Computed values

Formula; Space group; System; experiment; Method; Remark; Result
Tl2SnTe5; Fmmm; Bi substituting for Te (4-fold site), 1 in 20; -; WC; doubtful: it includes the strain energy of another functional's geometry; ΔE_sub -0.01 eV
Bi2OS2; Cmc21; neutral S vacancy (3-fold site), 30-atom cell; Bi2OS2 (P4/nmm): optical gap 0.99 eV (from a Tauc plot that assumes a direct transition, at an unstated temperature, by diffuse reflectance, on a powder); PBEsol; -; "computed max. energy gap near EF 0.857 eV; computed energy of the lowest unoccupied state relative to the highest occupied state 0.857 eV"
TiPt3Si6; No. 156; (11-20) slab, 7.6-Å-thick slab; -; v2-sregTM; -; work function Φ 4.82 eV
InGaAl4Sb6; No. 1; Sn replacing Al (Sn_Al) (site 3 of 4), 1 in every 8 substituted; -; HSE06; -; "computed max. energy gap near EF 0.491 eV; computed energy of the lowest unoccupied state relative to the highest occupied state 0.000 eV"
α′-Ag3In; Pm-3m; Ta substituting for Ag, 1 in 24; -; MACE-MPA-0 (machine-learned potential); -; ΔE_sub 1.73 eV
Fe6Co2N; No. 139; -; -; MACE-MPA-0 (machine-learned potential); -; "elastic constant C44 136.3 GPa; νH 0.319; longitudinal wave velocity of the polycrystalline aggregate 6.822 km/s; polycrystalline transverse sound velocity 3.518 km/s; θD from elastic constants 527.2 K"
LiScAuAl; F-43m; (110) surface, 4.5 Å film; -; TASK; -; valence band maximum below the vacuum level 2.89 eV
In3GaAs4; Amm2; Ge substituting for In (site 2 of 4), 1 in 12; -; r²SCAN; doubtful; ΔE_sub 1.33 eV
NiTeO2; P1; -; -; CAM-B3LYP; -; "computed max. energy gap near EF 4.135 eV; computed energy of the lowest unoccupied state relative to the highest occupied state 4.135 eV; maximum spin magnetic moment on a single atom 1.586 μ_B"
HfB2; No. 164; S replacing B (S_B), 1 in every 36 substituted; -; PBEsol; -; ΔE_sub 4.69 eV
InAsS3; -; neutral S vacancy (next to 1 As and 2 In) in a sheet, 20-atom cell; -; mBEEF; -; "computed max. energy gap near EF 1.096 eV; computed energy of the lowest unoccupied state relative to the highest occupied state 1.096 eV"
LaNiGe2; No. 62; -; -; r²SCAN; -; V/N 19.6 A^3/atom
HfZr2S3Se3; No. 8; -; -; LDA; doubtful: it includes the strain energy of another functional's geometry; energy relative to the composition-weighted average of HfSSe and ZrSSe in their Cm forms -0.988 meV per atom
BaMn2Bi2; No. 139; (101) slab, 8.6-Å-thick slab; -; HSEsol; not the ground state; work function Φ 4.08 eV
paratellurite (TeO2); -; (100) slab, 7.3-Å-thick slab; -; HSE06; -; "mean NN distance 1.856 Å; extent of the slab's atomic coordinates along the surface normal 6.607 Å; shortest nearest-neighbor distance 1.811 Å"
Pt2B; No. 70; neutral Pt vacancy (V_Pt), B-rich environment, 24 atoms per supercell; -; rev-vdW-DF2; doubtful: it includes the strain energy of another functional's geometry; ΔEf 1.38 eV
YAlGeO5; Pbam; Si substituting for Al, 1 in 4; -; HSE06; -; "computed max. energy gap near EF 4.487 eV; computed energy of the lowest unoccupied state relative to the highest occupied state 0.379 eV; total spin magnetic moment of the cell 1 μ_B; maximum spin magnetic moment on a single atom 0.082 μ_B"
Sr3Fe2SnO9; P-3; neutral Fe vacancy, 45-atom cell, from the pure elements; -; r²SCAN; -; ΔEf 7.24 eV
ZrAl2Si; No. 139; Sn replacing Al (Sn_Al), 1 in every 18 substituted; -; rSCAN; -; DOS within ~0.4 eV of EF 0.353 states/eV per atom
GaAl2As3; No. 31; -; -; PET-OMAD-S (machine-learned potential); -; V/N 22.9 A^3/atom
Lu4CO3; No. 221; -; -; PBEsol; -; V/N 12.9 A^3/atom
SrZn3Ga9; No. 2; neutral Ga vacancy (V_Ga) (12-fold site), 26-atom supercell; -; r²SCAN; doubtful: a label or description may not fit the structure that was computed; DOS within ~0.4 eV of EF 0.341 states/eV per atom
YMn2Ga4; No. 139; (101) slab, 4.0-Å-thick slab; -; r²SCAN+rVV10; -; work function Φ 4.64 eV
YVN2; P63/mmc; (11-20) surface, 4.6 Å film; -; r²SCAN; -; computed bandgap 0.00 eV